MgMnMo2O8 in P2, 1 + 1 superlattice; DFT (r2SCAN); volume 11 Å³/atom
hcp copper; hybrid DFT (HSE06); density of states within about 0.4 eV of the Fermi level 0.234 states/eV per atom
orthorhombic Zr₂Ti₂Ag in Cmme, no. 67, superlattice with 2/2 periodicity; MACE-MPA-0 (machine-learned potential) (remark: doubtful: it relaxed to a cell whose proportions differ from the given one's by over 8%); formation energy 0.0 eV/atom
orthorhombic MgCuAgSnTe₄ in P222, no. 16, superlattice with 1/1 periodicity; DFT-LDA (remark: doubtful: it includes the strain energy of another functional's geometry); formation energy -0.2 eV/atom
tetragonal NbAl in I4₁/amd, no. 141; DFT (PBEsol); formation energy -0.2 eV/atom
trigonal TaNbCrMoC₂ in P3m1, no. 156, superlattice with 1/1 periodicity; TPSS; density of states within about 0.4 eV of the Fermi level 0.458 states/eV per atom
tetragonal CoIn₂ in I4/mcm, no. 140; DFT (PBEsol); formation energy 0.0 eV/atom
orthorhombic Mo₂NiPt in Pmm2, no. 25, superlattice with 1/1 periodicity; DFT (PBEsol); density of states within about 0.4 eV of the Fermi level 0.753 states/eV per atom; shear modulus (Hill average) 125.2 GPa; Young's modulus (Hill average) 327.4 GPa; highest zone-centre vibration of the computed cell 240.6 cm⁻¹; Poisson's ratio (Hill average) 0.308; longitudinal speed of sound in a polycrystal 5.822 km/s
tetragonal TiO₂ (titanium dioxide) in I4₁/amd, no. 141; DFT (r2SCAN); volume 24 Å³/atom; vs experiment: TiO2 (P42/mnm): volume 10.41 Å³/atom (diffraction)
tetragonal calcium disilicide; DFT (PBEsol); density 2.662 g/cm³; mean distance to the nearest neighbour 2.547 Å; lattice constant a 4.224 Å; lattice constant c 13.46 Å; mean distance from Ca to its 12 nearest neighbours 3.154 Å; vs experiment: density 2.58 g/cm³ (α-ThSi2 type, high-pressure high-temperature synthesised form, X-ray diffraction), a = 4.283, c = 13.52 Å (α-ThSi2 type, high-pressure high-temperature synthesised form, X-ray diffraction)
BSe, sheet, two layers, parallel, Se over B; rVV10; ionization energy 5.5 eV
tetragonal NbZn₂Tl in P4/mmm, no. 123; hybrid DFT (HSE06); density of states within about 0.4 eV of the Fermi level 0.191 states/eV per atom
tetragonal ZrNb₂N in P4/nmm, no. 129; DFT (r2SCAN); volume 15 Å³/atom
rhombohedral Sc₄CuAuZnAl in R3m, no. 160, superlattice with 1/1 periodicity; hybrid DFT (HSE06); formation energy -0.5 eV/atom
orthorhombic Mn₁₀FeCo in Cmmm, no. 65, superlattice with 2/2 periodicity; MACE-MPA-0 (machine-learned potential); volume 11 Å³/atom
tetragonal MgSnSe₂ in P4/mmm, no. 123, superlattice with 1/1 periodicity; hybrid DFT (HSE06); density of states within about 0.4 eV of the Fermi level 0.054 states/eV per atom
hexagonal Cu₃Ni₃Sn₂ in P6̄m2, no. 187, superlattice with 1/1 periodicity; LAK; reflectance at 589 nm 52.52 %; refractive index at 589 nm 2.389; extinction coefficient at 589 nm 2.940; refractive index at 193 nm 1.546; extinction coefficient at 193 nm 2.043
ordered Ga₀.₅Al₀.₅Se₀.₅S₀.₅, free-standing 2D crystal, bilayer, 180° twist, Se on top of S; r²SCAN-L (remark: doubtful); electron affinity 3.3 eV
rhombohedral V₃Mo₃RhGa in R3, no. 146, superlattice with 1/1 periodicity; AM05 (remark: doubtful: it includes the strain energy of another functional's geometry); formation energy -0.2 eV/atom
tetragonal FeNiZn₄Ag₂ in P4/mmm, no. 123; DFT-LDA; density of states within about 0.4 eV of the Fermi level 0.562 states/eV per atom; spin polarisation near the Fermi level -29.32 %; largest spin moment on one atom 1.943 μB
orthorhombic WIrCo₂ in Amm2, no. 38; DFT (PBEsol); density of states within about 0.4 eV of the Fermi level 0.789 states/eV per atom; spin polarisation near the Fermi level 0.10 %; largest spin moment on one atom 0.477 μB
monoclinic AgAuZnGeTe₄ in P2, no. 3, superlattice with 2/2 periodicity; DFT (r2SCAN); formation energy -0.2 eV/atom
tetragonal ordered Zr₀.₅Ti₀.₅Ir₂Cu in P4/mmm, no. 123, superlattice with 2/2 periodicity; DFT (r2SCAN) (remark: doubtful: the average over energy may be far from the value at the Fermi level itself, and can even change the other way); density of states within about 0.4 eV of the Fermi level 0.715 states/eV per atom
InSb₂Se, free-standing 2D crystal, bilayer, parallel stacking, Sb over Sb; mBEEF; density of states within about 0.2 eV of the Fermi level 0.360 states/eV per atom